Formula; Symmetry; System; lab value; Theory; Result
AgCu3In2; Amm2; +1.2% (001) biaxial strain; -; GGA-PBEsol; "DOS near EF (about ±0.2 eV) 0.261 states/eV per atom; avg. in-plane stress (+ = tension) 1.592 GPa"
Hf4WSi5; R-3m; -; -; r2SCAN meta-GGA; cell volume per atom 18.3 Å3/atom
ZnNi2O4; Fd-3m; -; -; GGA-PBE; "DOS near EF (about ±0.4 eV) 0.519 states/eV per atom; spin polarisation in the vicinity of the Fermi level 88.93 %; maximum local spin moment 0.786 μ_B"
Au3PS3; R3c; at the lattice parameters of Ag3PS3; -; r2SCAN meta-GGA; "mean nearest-neighbour (NN) spacing 2.225 angstrom; average distance from the Au site to its 3 nearest neighbors 2.627 angstrom"
FeTeS; P21/c; under uniaxial strain of +2% in the [010] direction; -; DFT-LDA; calculated Eg 0.00 eV
SiC; P3m1; -; SiC (6H, P63mc): band gap = 3.0 eV (300 K, indirect); GW (G₀W₀@PBE); calculated Eg 1.27 eV
BiPO4; Cmcm; +1.5% biaxial strain in the (010) plane; unstrained BiPO4 (P21/m): density = 6.323 g/cm³; GGA-PBEsol; "a-axis lattice constant 7.099 angstrom; unit-cell parameter b 6.295 angstrom; lattice parameter c 7.293 angstrom; density ρ 6.193 g/cm^3; mean nearest-neighbour (NN) spacing 1.687 angstrom; shortest bond length from Bi to its first coordination sphere 2.377 angstrom"
Ga4AsP3; P-43m; -; -; GGA-PBE; electron effective mass 0.09 m0
aluminum oxide; R3m; -0.75% (0001) biaxial strain; unstrained Al2O3 (α, R-3c): band gap = 8.8 eV (300 K); HSE06@PBE; calculated lowest direct bandgap 6.214 eV
Cs2LiBiBr6; Fm-3m; -1% uniaxial strain along [111]; -; PBE+D3; "strain energy per atom 0.355 meV atom⁻¹; uniaxial normal stress (compression negative) -0.320 GPa"
CdI2-type hafnium diselenide; -; -; smallest direct gap = 2.02 eV (1T, reflectivity); PBE0@PBE; calculated lowest direct bandgap 2.927 eV
Ga3PAs2; Cm; -; -; revPBE; energy per atom referenced to the Imm2 atomic arrangement 1.823 meV atom⁻¹